Calculated properties

Q: What does DFT (LDA) give for Cr6S (space group P-31m, trigonal)?
A: The computed bandgap energy is 0.00 eV.

Q: What does rSCAN give for ordered Cs0.25Rb0.25Li0.5Br (space group Amm2, orthorhombic)?
A: The computed bandgap energy is 5.00 eV.

Task: estimate the hybrid DFT (HSE06) result for Ba2AuAs (space group R-3m, rhombohedral).
Answer: computed bandgap energy 1.11 eV

Task: estimate the DFT-PBEsol result for Ba2Ag2O3 (space group C2/m, monoclinic).
Answer: computed bandgap energy 1.77 eV

Task: estimate the DFT-PBEsol result for Sc2Se (space group P4/nmm).
Answer: computed bandgap energy 0.00 eV

Task: estimate the DFT (LDA) result for hafnium disulfide (space group R-3m, rhombohedral).
Answer: computed bandgap energy 0.81 eV
As measured, HfS2 (CdI2-type layered hexagonal, P-3m1) has a band gap of 2.01 eV (single crystal, 300 K, optical absorption).

Q: What does optPBE-vdW give for Hf3S2Se3Te (space group Cm)?
A: The computed bandgap energy is 0.18 eV.

Q: What does HISS give for SrTbZn2Ga2 (space group P-3m1, trigonal)?
A: The computed bandgap energy is 0.00 eV.